Calculated properties

Zr₃N (R3̄c) | MACE-MPA-0 (machine-learned potential) (remark: without LO-TO splitting) | top zone-centre optical mode 471 1/cm
MgCd₂ZnSe₄ (Amm2) | PET-OMat-S (machine-learned potential) (remark: without LO-TO splitting) | top zone-centre optical mode 280 1/cm
PdSeO3 (P21/m) | r2SCAN+rVV10 (remark: without LO-TO splitting) | top zone-centre optical mode 780 1/cm
calcium peroxide (C2/c), -3% biaxial strain in the (001) plane | PBEsol (remark: without LO-TO splitting) | top zone-centre optical mode 903 1/cm
B20 manganese monosilicide (P2₁3) | r2SCAN (remark: without LO-TO splitting) | top zone-centre optical mode 447 1/cm [experimental value: highest zone-centre phonon 452 cm⁻¹ (single crystal, 17 K, Raman scattering)]
Hf₂ZrSnSe₈ (P3m1), +3.6% shear strain between [11-20] and [0001] | r2SCAN+D3(BJ) (remark: without LO-TO splitting) | top zone-centre optical mode 267 1/cm
Ba2SrS3 (Immm) | PBEsol (remark: without LO-TO splitting) | top zone-centre optical mode 212 1/cm
SrBeSbH (P3m1), +1.5% uniaxial strain along [0001] | HSE06 (remark: without LO-TO splitting) | top zone-centre optical mode 1489 1/cm
AgAl4 (R-3m) | PBEsol (remark: without LO-TO splitting) | top zone-centre optical mode 332 1/cm
NiAs-type titanium monoselenide (P6₃/mmc), -2% biaxial strain in the (11-20) plane | PBEsol (remark: without LO-TO splitting) | top zone-centre optical mode 292 1/cm
Sc₂ZrIn (Pmmm) | PBEsol (remark: without LO-TO splitting) | top zone-centre optical mode 221 1/cm
Al₅AsSb₄ (R3m) | HSEsol (remark: without LO-TO splitting) | top zone-centre optical mode 368 1/cm
AlNi₂ (I4/mmm) | r2SCAN (remark: without LO-TO splitting) | top zone-centre optical mode 335 1/cm
Ni₂Zn₂Ge (P3̄m1) | PBEsol (remark: without LO-TO splitting) | top zone-centre optical mode 275 1/cm
YNi4Sn (Cmmm) | r2SCAN (remark: without LO-TO splitting) | top zone-centre optical mode 310 1/cm
K₂Na₂MgZn₃P₄ (Fmm2), +1% uniaxial strain along [100] | HSE06 (remark: without LO-TO splitting) | top zone-centre optical mode 338 1/cm
Pd₆InSn (Fm3̄m) | PET-OMat-S (machine-learned potential) (remark: without LO-TO splitting) | top zone-centre optical mode 197 1/cm
In₃AlAs₃Sb (Pmm2) | PBEsol (remark: without LO-TO splitting) | top zone-centre optical mode 322 1/cm
H₂Hg₂O₃ (P3̄m1), on the lattice of H2Cd2O3 | BEEF-vdW (remark: without LO-TO splitting) | top zone-centre optical mode 3732 1/cm
Lu₂Y₂GaN₅ (R3̄m) | PBEsol (remark: without LO-TO splitting) | top zone-centre optical mode 586 1/cm
CaLaRhPt (Amm2) | PBEsol (remark: without LO-TO splitting) | top zone-centre optical mode 191 1/cm
Rb2ScInBr6 (R-3) | r2SCAN (remark: without LO-TO splitting) | top zone-centre optical mode 221 1/cm
aluminum monoxycarbide (R3̄m) | PET-OMat-S (machine-learned potential) (remark: without LO-TO splitting) | top zone-centre optical mode 732 1/cm
KAuSe₂ (P4/mbm), -2% biaxial strain in the (100) plane | HISS (remark: without LO-TO splitting) | top zone-centre optical mode 250 1/cm [experimental value: unstrained KAuSe2 (P4/mbm): highest zone-centre phonon 231 cm⁻¹ (far-infrared absorption)]